Computed values

r2SCAN meta-GGA gives hexagonal InHf4N3 (P63/mmc, No. 194) a volume of 14.1 Å³/atom. HSE06+D3 predicts that NaBiW2O8 (I-4) has a volume of 12.9 Å³/atom. r2SCAN+rVV10 predicts that monoclinic LiAgInF5 (C2/c, No. 15) has a volume of 13.8 Å³/atom. In experiments on C6H12O (Pc), the volume is 7.78 Å³/atom (2 K, diffraction). r2SCAN+rVV10 predicts that monoclinic C6H12O (Pc, No. 7) has a volume of 7.4 Å³/atom. r2SCAN meta-GGA gives orthorhombic Hf3O3N2 (Cmcm, No. 63) a volume of 13.9 Å³/atom. Measurements on KV4O8 (I4/m) find a volume of 11.13 Å³/atom (diffraction). r2SCAN meta-GGA predicts that tetragonal KV4O8 (I4/m, No. 87) has a volume of 11.1 Å³/atom. r2SCAN+rVV10 gives tetragonal Li2SnSiS4 (I-42m, No. 121) a volume of 19.6 Å³/atom. r2SCAN meta-GGA predicts that tetragonal TiNbIr2 (P4/mmm, No. 123) has a volume of 15.4 Å³/atom. r2SCAN+U predicts that SrMo(PO4)2 (C2/m) has a volume of 13.3 Å³/atom. r2SCAN+rVV10 gives orthorhombic Y3GaC3 (Pmma, No. 51) a volume of 17.6 Å³/atom. r2SCAN meta-GGA gives monoclinic Mg4Al3Cr4AsS16 (P2/m, No. 10) a volume of 19.1 Å³/atom. r2SCAN meta-GGA gives hexagonal AcPdSi (P63/mmc, No. 194) a volume of 24.2 Å³/atom. HSE06 hybrid DFT gives CaAg2Te2 (P-3m1) a volume of 27.8 Å³/atom. r2SCAN+rVV10 gives hexagonal RbSc3Se4 (P63/mmc, No. 194) a volume of 23.4 Å³/atom. r2SCAN meta-GGA gives cubic LuAg2Cd (Fm-3m, No. 225) a volume of 20.0 Å³/atom. r2SCAN meta-GGA gives tetragonal LiLaN (P4/nmm, No. 129) a volume of 19.4 Å³/atom. r2SCAN meta-GGA predicts that monoclinic Sr5YO6 (C2/m, No. 12) has a volume of 16.4 Å³/atom. In experiments on HoCoSi2 (Cmcm), the volume is 15.36 Å³/atom (diffraction). r2SCAN meta-GGA predicts that HoCoSi2 (Cmcm) has a volume of 15.8 Å³/atom. HSE06 hybrid DFT gives Sr4Zr3O10 (Pbca) a volume of 14.4 Å³/atom. As measured, Ag3Hf2F14 (C2/m) has a volume of 14.76 Å³/atom (diffraction). r2SCAN meta-GGA predicts that triclinic Ag3Hf2F14 (P-1, No. 2) has a volume of 14.8 Å³/atom. In experiments on VSi2 (P6422), the volume is 12.82 Å³/atom (diffraction). r2SCAN meta-GGA predicts that orthorhombic VSi2 (Fddd, No. 70) has a volume of 12.5 Å³/atom. r2SCAN meta-GGA predicts that orthorhombic V2SiO4 (Pnma, No. 62) has a volume of 10.9 Å³/atom. optB86b-vdW gives trigonal LiZr3Te6 (P-31m, No. 162) a volume of 28.1 Å³/atom. Experiment gives CaAuSb (P63/mmc) a volume of 23.85 Å³/atom (diffraction). r2SCAN meta-GGA predicts that cubic CaAuSb (F-43m, No. 216) has a volume of 25.8 Å³/atom. r2SCAN meta-GGA gives cubic Pd2CuAl (Fm-3m, No. 225) a volume of 13.6 Å³/atom. In experiments on Cu10Sn3 (P63/m), the volume is 14.02 Å³/atom (diffraction). r2SCAN+rVV10 predicts that hexagonal Cu10Sn3 (P63/m, No. 176) has a volume of 13.7 Å³/atom. r2SCAN meta-GGA predicts that monoclinic Ag2ZrTe3 (C2/m, No. 12) has a volume of 28.6 Å³/atom. In the lab, BaCu8As4 (I4/m) shows a volume of 16.69 Å³/atom (diffraction). r2SCAN meta-GGA gives tetragonal BaCu8As4 (I4/m, No. 87) a volume of 16.4 Å³/atom. r2SCAN+rVV10 gives tetragonal Li2PtSn2 (I41/amd, No. 141) a volume of 19.4 Å³/atom. r2SCAN+rVV10 gives hexagonal Gd5Sb3 (P63/mcm, No. 193) a volume of 28.3 Å³/atom. r2SCAN+rVV10 predicts that cubic Zn8Te7S (F-43m, No. 216) has a volume of 26.9 Å³/atom. r2SCAN+rVV10 gives monoclinic Zn2Si2SbAs3 (C2, No. 5) a volume of 22.6 Å³/atom.